* scheelite LaNbO4, As incorporated on the Nb sublattice, 12.5% As-doped: DFT (r2SCAN) calculated width of the largest electronic gap close to EF 4.664 eV, calculated energy of the lowest unoccupied state relative to the highest occupied state 4.664 eV; vs experimental value: undoped LaNbO4 (monoclinic fergusonite, C2/c): band gap = 4.35 eV (powder, UV-vis diffuse reflectance)
* SrGa2O4 (I-42d), neutral Sr vacancy, 28-atom cell: hybrid DFT (HSE06) (remark: doubtful: the run may have ended in a false, metastable or unconverged electronic or spin state) calculated width of the largest electronic gap close to EF 3.650 eV, calculated energy of the lowest unoccupied state relative to the highest occupied state 0.000 eV; vs experimental value: undoped SrGa2O4 (phase not stated): optical gap = 4.7 eV (optical absorption)
* YInI6, neutral antisite Y on the In sublattice in a sheet, calculated in a cell of 32 atoms: mTASK calculated width of the largest electronic gap close to EF 3.025 eV, calculated energy of the lowest unoccupied state relative to the highest occupied state 3.025 eV
* rhombohedral BiInO3 (R3c): hybrid DFT (HSE06) calculated width of the largest electronic gap close to EF 4.379 eV, calculated energy of the lowest unoccupied state relative to the highest occupied state 4.379 eV
* tetragonal GeSi4C4Sn (I-4), neutral missing Si atom, calculated in a cell of 40 atoms: HISS calculated width of the largest electronic gap close to EF 1.426 eV, calculated energy of the lowest unoccupied state relative to the highest occupied state 1.426 eV
* Ba4Ta2O9 (P63/m), Y substituting for Ba (site 2 of 3), 1 in 8: r2SCAN+D3(BJ) calculated width of the largest electronic gap close to EF 4.194 eV, calculated energy of the lowest unoccupied state relative to the highest occupied state 0.000 eV
* monoclinic In3Ga2As4Sb (Cm): HSEsol calculated width of the largest electronic gap close to EF 0.410 eV, calculated energy of the lowest unoccupied state relative to the highest occupied state 0.410 eV
* monoclinic InAl2As2Sb (Pm): DFT (r2SCAN) calculated width of the largest electronic gap close to EF 0.573 eV, calculated energy of the lowest unoccupied state relative to the highest occupied state 0.573 eV
* orthorhombic Sr2OBr2 (Ibam): DFT (r2SCAN) calculated width of the largest electronic gap close to EF 3.996 eV, calculated energy of the lowest unoccupied state relative to the highest occupied state 3.996 eV
* tetragonal ZnSnSb2 (I-42d), Y incorporated on the Sn sublattice, 25% Y-doped: hybrid DFT (HSE06) calculated width of the largest electronic gap close to EF 0.399 eV, calculated energy of the lowest unoccupied state relative to the highest occupied state 0.000 eV; vs experimental value: undoped ZnSnSb2 (chalcopyrite, I-42d): band gap = 0.4 eV (298 K)
* rhombohedral TaTe2H (R3m): DFT (PBEsol) calculated width of the largest electronic gap close to EF 1.208 eV, calculated energy of the lowest unoccupied state relative to the highest occupied state 1.208 eV
* beta-CsBiS2: MS0 calculated width of the largest electronic gap close to EF 1.891 eV, calculated energy of the lowest unoccupied state relative to the highest occupied state 1.891 eV; vs experimental value: band gap = 1.43 eV (β, CsSbS2 type)